formula & space group & case & theory & result & experimental value \\
\hline
niobium vanadium oxide (NbVO$_5$) & P4/nmm, No. 129 & uniaxially strained by +2% along [001] & HSE06 hybrid DFT & computed E$_g$^dir 3.070 eV & - \\
In2Al3NP4 & R3m & - & B1WC & computed E$_g$^dir 0.578 eV & - \\
As$_4$SnS$_8$ & F-43m, No. 216 & at 4.5 GPa & HSE06 hybrid DFT & computed E$_g$^dir 2.029 eV; 50th-percentile optical transition energy 4.412 eV & - \\
magnesium cadmium zinc sulfide (MgCd$_3$Zn$_2$S$_6$) & P3m1, No. 156 & -1% equibiaxial strain in (11-20) & HSE06 hybrid DFT & computed E$_g$^dir 2.524 eV; harmonic mean of the directional hole effective masses 0.608 m₀; strain-induced change in total energy 1.603 meV per atom; average in-plane stress (tensile positive) -0.974 GPa & - \\
strontium copper oxide (SrCu$_2$O$_2$) & I4$_1$/amd, No. 141 & uniaxially strained by +2.25% along [110] & r²SCAN-L & computed E$_g$^dir 1.959 eV & unstrained SrCu2O2 (tetragonal, I41/amd): optical gap = 3.3 eV (direct, approximate) \\
LuSbO$_4$ & I4$_1$/amd, No. 141 & - & DD-PBE0 & computed E$_g$^dir 4.805 eV; 50th-percentile optical transition energy 11.24 eV & - \\
sodium tantalum selenide (Na$_3$TaSe$_4$) & I-42m, No. 121 & - & SCAN0 & computed E$_g$^dir 4.340 eV & - \\
potassium vanadium selenide (KVSe$_2$) & P6$_3$/mmc, No. 194 & constrained to the KNbSe$_2$ lattice & GGA-PBEsol & computed E$_g$^dir 0.561 eV & - \\
C$_{20}$H$_{14}$F$_4$O$_4$ & P-1, No. 2 & - & PBEsol+D3(BJ) & computed E$_g$^dir 2.405 eV & - \\
Cd5ZnSSe5 & P3m1 & - & PBE0-1/3 & computed E$_g$^dir 2.794 eV & - \\
lanthanum aluminum tantalum oxide (LaAlTa$_2$O$_8$) & P2, No. 3 & - & r2SCAN meta-GGA & computed E$_g$^dir 4.303 eV & - \\
COS & R3m & - & DD-r²SCANH & computed E$_g$^dir 8.812 eV & - \\
calcium aluminum niobium oxide (Ca$_2$AlNbO$_6$) & Fm-3m, No. 225 & - & BEEF-vdW & computed E$_g$^dir 3.040 eV & - \\
RaCaScPO$_6$ & F-43m, No. 216 & constrained to the RaCaScSbO$_6$ lattice & RS-DDH & computed E$_g$^dir 4.840 eV & - \\
calcium aluminum sulfide (CaAl$_2$S$_4$) & I422, No. 97 & uniaxially strained by +0.8% along [100] & HSEsol & computed E$_g$^dir 4.659 eV & CaAl2S4 (Fddd): optical gap = 4.83 eV (at 13 K, by optical absorption, on a single crystal) \\
Na3ClBr2 & P-3m1 & - & HSE06 hybrid DFT & computed E$_g$^dir 5.404 eV; arithmetic mean of the Voigt and Reuss shear moduli 12.96 GPa; Hill-averaged Young's modulus 32.43 GPa; C$_{11}$ 38.23 GPa; C$_{12}$ 12.79 GPa; C$_{13}$ 14.32 GPa & - \\
lead oxide (PbO) & P6$_3$mc, No. 186 & - & LC-ωPBE & computed E$_g$^dir 6.693 eV & PbO (P4/nmm): smallest direct gap = 2.84 eV (300 K, optical absorption) \\
chalcopyrite AgInS2 & I-42d & +1.5% biaxial strain in the (001) plane & HSE06 hybrid DFT & computed E$_g$^dir 1.541 eV & unstrained AgInS2 (tetragonal chalcopyrite, I-42d): band gap = 1.87 eV \\
Y2Si2O7 & P21/m & - & EV93 & computed E$_g$^dir 6.163 eV & - \\
ilmenite CdSnO3 & R-3 & -1.2% uniaxial strain along [1-100] & r2SCAN meta-GGA & computed E$_g$^dir 1.893 eV & unstrained CdSnO3 (ilmenite, R-3): band gap = 3.07 eV \\
zirconium sulfide (ZrS$_2$) & P6$_3$mc, No. 186 & -1% equibiaxial strain in (0001) & HSE06+D3 & computed E$_g$^dir 2.553 eV; harmonic mean of the directional hole effective masses 0.392 m₀; strain-induced change in total energy 2.521 meV per atom; average in-plane stress (tensile positive) -1.648 GPa & - \\
C5H5BO4 & P21/c & +2.4% biaxial strain in the (001) plane & HSE06+D3(BJ) & computed E$_g$^dir 3.761 eV; harmonic mean of the directional hole effective masses 2.828 m₀ & - \\
InAl$_3$SbAs$_3$ & P1, No. 1 & - & r2SCAN meta-GGA & computed E$_g$^dir 1.248 eV & - \\
CaTlInPbBr$_6$ & R3, No. 146 & - & TASK & computed E$_g$^dir 4.736 eV & - \\
orthorhombic Sb$_2$S$_3$ & - & uniaxially strained by +0.75% along [001] & sX-LDA & computed E$_g$^dir 1.632 eV & unstrained Sb2S3 (Pnma): smallest direct gap = 1.72 eV (single crystal, direct, optical absorption) \\
C$_{26}$H$_{28}$N$_4$O$_2$ & P2$_1$/c, No. 14 & at 0.5 GPa & rVV10 & computed E$_g$^dir 1.913 eV & - \\
magnesium lithium tin selenide (MgLi$_2$SnSe$_4$) & I-4, No. 82 & - & MN15 & computed E$_g$^dir 3.994 eV & MgLi2SnSe4 (orthorhombic diamond-like, Pmn21): band gap = 2.62 eV (powder, 300 K, UV-vis-NIR diffuse reflectance) \\
BI$_3$ & P6$_3$/m, No. 176 & - & N12-SX & computed E$_g$^dir 4.015 eV & - \\
Ba$_2$Ca$_2$SbBiSe & I4mm, No. 107 & - & HSE12 & computed E$_g$^dir 1.252 eV & - \\
sodium gallium chromium oxide (NaGaCr$_2$O$_8$) & C2/m, No. 12 & - & r²SCAN0 & computed E$_g$^dir 4.599 eV & - \\
CBrN & Imm2 & - & HSE03 & computed E$_g$^dir 6.250 eV; harmonic mean of the directional hole effective masses 1.447 m₀ & - \\
Al$_4$SiC$_4$ & P6$_3$mc, No. 186 & -1% equibiaxial strain in (0001) & CAM-B3LYP & computed E$_g$^dir 5.932 eV & unstrained Al4SiC4 (hexagonal wurtzite-type Al4SiC4, P63mc): smallest direct gap = 3.2 eV (phase modulated spectroscopic ellipsometry) \\